Computed values

Task: estimate the EAM (force field) result for TiCoNiCu [Pmmm] (remark: doubtful: it relaxed to a cell whose proportions differ from the given one's by over 8%; without LO-TO splitting).
Answer: highest phonon wavenumber at q = 0 (without LO–TO splitting) 323 cm⁻¹

Task: estimate the PET-OMAD-S (machine-learned potential) result for CuAsSe4 [I4_1md] (remark: without LO-TO splitting).
Answer: highest phonon wavenumber at q = 0 (without LO–TO splitting) 234 cm⁻¹

Q: What does MACE-MPA-0 (machine-learned potential) give for Co7In [Fm-3m] (remark: without LO-TO splitting)?
A: The highest phonon wavenumber at q = 0 (without LO–TO splitting) is 296 cm⁻¹.

Task: estimate the r2SCAN+D3(BJ) result for C10F8 [P21/c] (at 1.5 GPa) (remark: without LO-TO splitting).
Answer: highest phonon wavenumber at q = 0 (without LO–TO splitting) 1695 cm⁻¹

Task: estimate the HSE06 result for La3Pt2CuIn3 [P-62m] (remark: without LO-TO splitting).
Answer: highest phonon wavenumber at q = 0 (without LO–TO splitting) 163 cm⁻¹

Q: What does r2SCAN+D3(BJ) give for SnZrSe2Te2 [C2/m] (remark: doubtful: it relaxed to a cell whose proportions differ from the given one's by over 8%; without LO-TO splitting)?
A: The highest phonon wavenumber at q = 0 (without LO–TO splitting) is 229 cm⁻¹.

Task: estimate the GGA-PBEsol result for CrFe2Cu [I4/mmm] (remark: doubtful; without LO-TO splitting).
Answer: highest phonon wavenumber at q = 0 (without LO–TO splitting) 295 cm⁻¹

Task: estimate the EAM (force field) result for Ti2TaMo [P4/mmm] (remark: without LO-TO splitting).
Answer: highest phonon wavenumber at q = 0 (without LO–TO splitting) 235 cm⁻¹

Q: What does r²SCAN give for Fe5Pt4Ni [P4/mmm] (remark: without LO-TO splitting)?
A: The highest phonon wavenumber at q = 0 (without LO–TO splitting) is 264 cm⁻¹.

Q: What does GGA-PBEsol give for Rb4KNaLi2Te4 [I-42m] (remark: without LO-TO splitting)?
A: The highest phonon wavenumber at q = 0 (without LO–TO splitting) is 239 cm⁻¹.

Q: What does GGA-PBEsol give for MgAuBi [P63/mmc] (remark: without LO-TO splitting)?
A: The highest phonon wavenumber at q = 0 (without LO–TO splitting) is 263 cm⁻¹.

Task: estimate the PET-MAD-S 1.6+D3(BJ) (machine-learned potential) result for ZrSn2S4Se2 [C2/m] (remark: without LO-TO splitting).
Answer: highest phonon wavenumber at q = 0 (without LO–TO splitting) 337 cm⁻¹

Q: What does PET-OMat-S (machine-learned potential) give for MnCo2Zn [Fm-3m] (remark: without LO-TO splitting)?
A: The highest phonon wavenumber at q = 0 (without LO–TO splitting) is 263 cm⁻¹.

Task: estimate the rigid-ion Morse (force field) result for Ba3Sn2O7 [Cmmm] (remark: without LO-TO splitting).
Answer: highest phonon wavenumber at q = 0 (without LO–TO splitting) 742 cm⁻¹

Q: What does PET-OMat-S (machine-learned potential) give for Ru3Ir2Co7 [P3m1] (remark: without LO-TO splitting)?
A: The highest phonon wavenumber at q = 0 (without LO–TO splitting) is 277 cm⁻¹.

Task: estimate the vdW-DF2 result for ordered In0.5Ga0.5Sb [P3m1] (remark: without LO-TO splitting).
Answer: highest phonon wavenumber at q = 0 (without LO–TO splitting) 173 cm⁻¹

Task: estimate the PET-OMat-S (machine-learned potential) result for SrCoAlO6 [P-31c] (remark: without LO-TO splitting).
Answer: highest phonon wavenumber at q = 0 (without LO–TO splitting) 602 cm⁻¹

Q: What does PET-OMAD-S (machine-learned potential) give for Sr4CaCd [P4/mmm] (remark: without LO-TO splitting)?
A: The highest phonon wavenumber at q = 0 (without LO–TO splitting) is 128 cm⁻¹.

Task: estimate the PET-OMat-S (machine-learned potential) result for Pt4PdNi7 [P-1] (remark: without LO-TO splitting).
Answer: highest phonon wavenumber at q = 0 (without LO–TO splitting) 251 cm⁻¹

Task: estimate the GGA-PBEsol result for MoRu5CoAl5 [I-4m2] (remark: without LO-TO splitting).
Answer: highest phonon wavenumber at q = 0 (without LO–TO splitting) 385 cm⁻¹

Task: estimate the r2SCAN+D3(BJ) result for C28H16N2 [C2/c] (at 1.5 GPa) (remark: without LO-TO splitting).
Answer: highest phonon wavenumber at q = 0 (without LO–TO splitting) 3241 cm⁻¹

Task: estimate the MACE-MPA-0 (machine-learned potential) result for SnSi6CGe6 [R3m] (remark: without LO-TO splitting).
Answer: highest phonon wavenumber at q = 0 (without LO–TO splitting) 536 cm⁻¹

Q: What does GGA-PBEsol give for Ni8Ga [I4/mmm] (remark: without LO-TO splitting)?
A: The highest phonon wavenumber at q = 0 (without LO–TO splitting) is 276 cm⁻¹.

Q: What does SG4 give for HgGaSbSe [R3m] (remark: without LO-TO splitting)?
A: The highest phonon wavenumber at q = 0 (without LO–TO splitting) is 229 cm⁻¹.

Task: estimate the MACE-MPA-0+D3(BJ) (machine-learned potential) result for Sb6S2Te7 [C2/m] (remark: without LO-TO splitting).
Answer: highest phonon wavenumber at q = 0 (without LO–TO splitting) 208 cm⁻¹

Task: estimate the HSE12s result for Mo2CrTaN4 [P-3m1] (remark: without LO-TO splitting).
Answer: highest phonon wavenumber at q = 0 (without LO–TO splitting) 715 cm⁻¹

Task: estimate the MACE-MPA-0 (machine-learned potential) result for V4CrRu [P4/mmm] (remark: without LO-TO splitting).
Answer: highest phonon wavenumber at q = 0 (without LO–TO splitting) 317 cm⁻¹

Task: estimate the GGA-PBEsol result for C13H11Br2N2Sb [Cm] (at 8 GPa) (remark: without LO-TO splitting).
Answer: highest phonon wavenumber at q = 0 (without LO–TO splitting) 3136 cm⁻¹

Task: estimate the PET-OMat-S (machine-learned potential) result for Pb2Si11C [Imm2] (remark: without LO-TO splitting).
Answer: highest phonon wavenumber at q = 0 (without LO–TO splitting) 505 cm⁻¹

Task: estimate the LDA result for SnPo [F-43m] (remark: without LO-TO splitting).
Answer: highest phonon wavenumber at q = 0 (without LO–TO splitting) 111 cm⁻¹

Q: What does PET-MAD-S 1.6 (machine-learned potential) give for CaAgGa3 [I-4m2] (remark: without LO-TO splitting)?
A: The highest phonon wavenumber at q = 0 (without LO–TO splitting) is 238 cm⁻¹.

Q: What does r2SCAN+D3(BJ) give for rhombohedral sulfur [R-3] (at 0.5 GPa) (remark: without LO-TO splitting)?
A: The highest phonon wavenumber at q = 0 (without LO–TO splitting) is 475 cm⁻¹.
Experimentally, S (R-3) at ambient pressure has a highest zone-centre phonon of 471 cm⁻¹ (183 K, Raman).